DFT results

isotropic Eliashberg theory in PBEsol gives HfPtZn (space group Cmcm) an isotropic Eliashberg Tc of 1.5 K.
isotropic Eliashberg theory in PBEsol gives LiMgPtSn (space group F-43m) an isotropic Eliashberg Tc of 0.0 K.
isotropic Eliashberg theory in PBEsol gives BaLa3Bi4 (space group Pm-3m) an isotropic Eliashberg Tc of 0.0 K.
isotropic Eliashberg theory in PBEsol gives BaCu2 (space group P6/mmm) an isotropic Eliashberg Tc of 0.0 K.
isotropic Eliashberg theory in PBEsol predicts that BaSr2 (space group Immm) has an isotropic Eliashberg Tc of 0.0 K.
isotropic Eliashberg theory in PBEsol gives Tc2Al (space group I4/mmm) an isotropic Eliashberg Tc of 0.0 K.
isotropic Eliashberg theory in r²SCAN predicts that L1₁-ordered PtCu has an isotropic Eliashberg Tc of 0.0 K.
As measured, La2Ni2In (P4/mbm) has a superconducting temperature of 0.89 K (on a single crystal). isotropic Eliashberg theory in PBEsol predicts that La2Ni2In (space group Cmmm) has an isotropic Eliashberg Tc of 1.1 K.
isotropic Eliashberg theory in PBEsol gives Ti3Mo2In (space group P4/mmm) an isotropic Eliashberg Tc of 3.0 K.
isotropic Eliashberg theory in PBEsol predicts that CaIr2Si2 (space group I4/mmm) has an isotropic Eliashberg Tc of 0.0 K.
isotropic Eliashberg theory in PBEsol gives Nb2GeB2 (space group P-6m2) an isotropic Eliashberg Tc of 0.2 K.
isotropic Eliashberg theory in PBEsol predicts that Sr2CuGa (space group R3m) has an isotropic Eliashberg Tc of 0.1 K.
isotropic Eliashberg theory in PBEsol gives tantalum monosulfide (TaS) (space group P-6m2) an isotropic Eliashberg Tc of 7.3 K.
isotropic Eliashberg theory in PBEsol predicts that CaIrSi2 (space group Cmcm) has an isotropic Eliashberg Tc of 2.8 K.
isotropic Eliashberg theory in PBEsol gives RaSr3 (space group Pm-3m) an isotropic Eliashberg Tc of 0.0 K.
In the lab, SrPdGe3 (I4mm) shows a superconducting temperature of 1.49 K (BaNiSn3 type, heat capacity). isotropic Eliashberg theory in r²SCAN predicts that SrPdGe3 (space group I4mm) has an isotropic Eliashberg Tc of 1.2 K.
isotropic Eliashberg theory in PBEsol predicts that Zr4CuSi (space group I422) has an isotropic Eliashberg Tc of 2.0 K.
isotropic Eliashberg theory in PBEsol gives La4Yb (space group R-3m) an isotropic Eliashberg Tc of 10.3 K.
isotropic Eliashberg theory in PBEsol gives La2PI (space group R-3m) an isotropic Eliashberg Tc of 0.0 K.
isotropic Eliashberg theory in PBEsol predicts that Ca2Co2AlC (space group Immm) has an isotropic Eliashberg Tc of 8.9 K.
isotropic Eliashberg theory in PBEsol gives SrPt3Be2 (space group P6/mmm) an isotropic Eliashberg Tc of 0.0 K.
isotropic Eliashberg theory in PBEsol predicts that NaB6 (space group Pm-3m) has an isotropic Eliashberg Tc of 0.0 K.
isotropic Eliashberg theory in PBEsol predicts that Mg2HfTl (space group P4/mmm) has an isotropic Eliashberg Tc of 0.0 K.
isotropic Eliashberg theory in PBEsol gives Ba2ZnAlGe2 (space group P-6m2) an isotropic Eliashberg Tc of 5.4 K.
isotropic Eliashberg theory in PBEsol gives BaAuInSb (space group Cmcm) an isotropic Eliashberg Tc of 2.1 K.
isotropic Eliashberg theory in PBEsol gives LaRhC2 (space group Amm2) an isotropic Eliashberg Tc of 0.0 K.
isotropic Eliashberg theory in PBEsol predicts that NaCaPt2P2 (space group Imm2) has an isotropic Eliashberg Tc of 5.1 K.
isotropic Eliashberg theory in PBEsol gives Hg3Tl (space group Pm-3m) an isotropic Eliashberg Tc of 2.4 K.
isotropic Eliashberg theory in r²SCAN predicts that Sr2RhIr4B4 (space group Fmmm) has an isotropic Eliashberg Tc of 8.1 K.
isotropic Eliashberg theory in PBEsol predicts that SrPt3In2 (space group P6mm) has an isotropic Eliashberg Tc of 0.0 K.
isotropic Eliashberg theory in PBEsol predicts that MgTl3 (space group Pm-3m) has an isotropic Eliashberg Tc of 3.3 K.
isotropic Eliashberg theory in PBEsol gives AcTc4Ga2 (space group Cmmm) an isotropic Eliashberg Tc of 4.9 K.